Calculated properties

## cubic double perovskite Ba2ScTaO6
PBEsol results
calculated band gap: 3.11 eV
observed: band gap = 4.66 eV (powder, diffuse reflectance)

## PbGe6Si (P3m1)
MS2 results
volume: 24.5 Å³ per atom

## rock-salt indium monophosphide (No. 225)
PET-OMAD-S (machine-learned potential) results
volume: 20.4 Å³ per atom
observed: InP (F-43m): volume = 25.27 Å³/atom (diffraction)

## Ga3InS6 (R3)
SCAN+rVV10 results
energy of formation: -0.67 eV per atom

## trigonal SrSn2Te3 (No. 164)
PET-OMAD-S (machine-learned potential) results
bulk modulus: 39 GPa

## monoclinic Hf3N2 (No. 12)
rVV10 results
lattice constant a: 5.611 Å
lattice constant b: 3.240 Å
lattice constant c: 8.068 Å
density: 13.12 g/cm³
mean distance to the nearest neighbour: 2.291 Å
mean distance from Hf to its 3 nearest neighbours: 2.306 Å

## monoclinic Ca2Sc3GaTe8 (No. 6)
r2SCAN results
hole mass (harmonic mean over directions): 0.527 m_e

## monoclinic ScInAl2N4 (No. 12), under biaxial strain of +1% in the (001) plane
r2SCAN results
lattice constant a: 10.32 Å
lattice constant b: 3.094 Å
lattice constant c: 5.233 Å
density: 5.452 g/cm³
mean distance to the nearest neighbour: 2.098 Å
shortest distance from Al to its first shell of neighbours: 2.045 Å

## cubic BaMgIn2 (No. 225)
LDA results
longitudinal speed of sound in a polycrystal: 2.781 km/s
transverse speed of sound in a polycrystal: 0.879 km/s
elastic Debye temperature: 98.66 K

## tetragonal MgAu5As (No. 123), fixed MgPt5As cell
HSE06 results
remark: without LO-TO splitting
top optical phonon: 301 cm⁻¹

## orthorhombic PtSnS (No. 29)
r2SCAN results
volume: 19.5 Å³ per atom

## anticotunnite dilithium oxide, +1.6% [100] uniaxial strain, lateral dimensions fixed
HSE06 results
calculated band gap: 7.42 eV
observed: unstrained Li2O (Fm-3m): optical gap = 6.6 eV (optical absorption)

## Ta10ZrV (C2/m)
HSE06 results
density of states within about 0.4 eV of the Fermi level: 1.166 states/eV per atom
highest zone-centre vibration of the computed cell: 200.4 cm⁻¹

## tetragonal Ca4AsTe2Cl (No. 139)
GLLB-SC results
calculated smallest direct gap: 3.279 eV

## orthorhombic PdP2O6 (No. 53)
r2SCAN results
lattice constant a: 12.49 Å
lattice constant b: 4.583 Å
lattice constant c: 4.272 Å
density: 3.589 g/cm³
mean distance to the nearest neighbour: 1.575 Å
mean distance from O to its nearest neighbour: 1.529 Å
observed: a = 12.472, b = 4.571, c = 4.233 Å (diffraction, on the paper's own axes)

## orthorhombic Sn2OFBr (No. 67), under +1.8% shear between [010] and [001]
r2SCAN results
remark: without LO-TO splitting
top optical phonon: 427 cm⁻¹

## rhombohedral Pb2CdSn2S5 (No. 166), under biaxial strain of +0.75% in the (0001) plane
r2SCAN results
lattice constant a: 4.144 Å
lattice constant c: 49.78 Å
density: 6.220 g/cm³
mean distance to the nearest neighbour: 2.892 Å
shortest distance from Sn to its first shell of neighbours: 2.906 Å
longest distance from Sn to its first shell of neighbours: 2.919 Å

## Lu2CrAuC (P4/mmm), at 4 GPa
r²SCAN+SOC results
remark: doubtful: differences from other cells or methods may come from unequal k-meshes, smearings or other settings
largest spin moment on one atom: 2.883 μB

## cubic Zr3AlC (No. 221), fixed Ti3AlC cell
r2SCAN results
lowest optical phonon at the zone centre (negative if imaginary): 203.5 cm⁻¹

## trigonal TiPt2Se4Te2 (No. 164)
mTASK results
net moment: 0.02 μB per atom

## RhPd (R-3m)
rSCAN results
volume: 14.3 Å³ per atom

## Hf5InPt4 (C2/m)
HSEsol results
density of states within about 0.4 eV of the Fermi level: 0.496 states/eV per atom
energy of mixing from Hf3Pt2 and In3Pt2 in the P-3m1 structure: -92.22 meV/atom

## rhombohedral Na2IrNi (No. 160)
rVV10 results
calculated band gap: 0.00 eV

## cubic RhSn2 (No. 225), under biaxial strain of +2% in the (001) plane
r2SCAN results
volume: 21.7 Å³ per atom
observed: unstrained RhSn2 (I4/mcm): volume = 19.25 Å³/atom (diffraction)